Computed values

- chalcopyrite AgInS2, geometry optimized with r2SCAN: DD-r²SCANH with spin-orbit coupling theoretical min. direct gap 1.73 eV; vs experimental value: band gap 1.87 eV (tetragonal chalcopyrite)
- Na2Be4(B2O5)(BO3)2 in P1, geometry optimized with r2SCAN: mBJ theoretical min. direct gap 8.15 eV
- rhombohedral BiI3 in R-3: BEEF-vdW theoretical min. direct gap 2.53 eV; vs experimental value: smallest direct gap 1.96 eV (single crystal, spectroscopic ellipsometry)
- β-SrCN2, geometry optimized with r2SCAN: DD-RSH-CAM with spin-orbit coupling theoretical min. direct gap 6.98 eV
- melilite-type Sr2CdGe2OS6, geometry optimized with r2SCAN: DD-r²SCANH with spin-orbit coupling theoretical min. direct gap 4.47 eV; vs experimental value: band gap 3.62 eV (optical)
- YNiSb in F-43m: B3LYP theoretical min. direct gap 1.81 eV
- rhombohedral B4C in R-3m, on the r2SCAN structure: QSGW theoretical min. direct gap 2.93 eV; vs experimental value: band gap 2.09 eV (optical measurements)
- rutile-type MnF2, using the r2SCAN+U-optimized structure: HISS theoretical min. direct gap 5.98 eV; vs experimental value: band gap 9.0 eV (rutile)
- hexagonal CdSe: r²SCAN0 theoretical min. direct gap 2.47 eV; vs experimental value: band gap 1.8 eV (0 K)
- B6P in R-3m: AM05 theoretical min. direct gap 2.44 eV
- Cd2SiO4 in Fddd: vdW-DF3-opt2 theoretical min. direct gap 1.66 eV
- Ruddlesden-Popper Sr2TiO4 in I4/mmm: rVV10 theoretical min. direct gap 2.15 eV